{"compound": "CuAu-ordered AgInS₂", "method": "r²SCAN", "volume [Å³ per atom]": 25, "measured": "AgInS2 (R-3m): volume = 19.76 Å³/atom (diffraction)"}